Simulation summary

At the PBEsol level, Zn4SnSiO8 (space group I-4) shows an atomic volume of 12.3 A^3/atom.
According to MACE-MPA-0 (machine-learned potential), ordered Ta₀.₂₅Nb₀.₇₅O₂ (space group C2/m) has a bulk elastic modulus of 229 GPa.
According to LDA, Ga₂NP (space group Cm) (uniaxial [100] strain of +2%) has a density of states within about 0.4 eV of the Fermi energy of 0.025 states/eV per atom.
At the r2SCAN level, matlockite-type BaFI (space group P4/nmm) (-0.75% uniaxial strain along [110]) shows an atomic volume of 29.3 A^3/atom. Experimentally, unstrained BaFI (P4/nmm) has a volume of 28.74 Å³/atom (diffraction).
At the GFN1-xTB (tight binding) level, zinc-blende InAs (space group F-43m) (-0.8% (001) biaxial strain) shows an energy difference ΔE with respect to the unstrained lattice of 0.481 meV per atom and an avg. in-plane stress (+ = tension) of -0.335 GPa.
At the PBE level, Ta2O5 (space group C2/m) (-1% biaxial strain in the (100) plane) shows a largest O–ligand distance in the first coordination shell of 2.097 Å and a lattice strain Δd/d0 of the (100) planes of 0.592 %.
At the PET-OMAD-S+D3(BJ) (machine-learned potential) level, TiAsCl (space group P3m1) (-0.5% (0001) biaxial strain) shows an energy difference ΔE with respect to the unstrained lattice of 0.108 meV per atom and an avg. in-plane stress (+ = tension) of -0.180 GPa.
According to PBEsol, Y3Ga2Al3N8 (space group Pm) (on the lattice of In3Ga2Al3N8) has a theoretical minimum vertical band gap of 2.390 eV.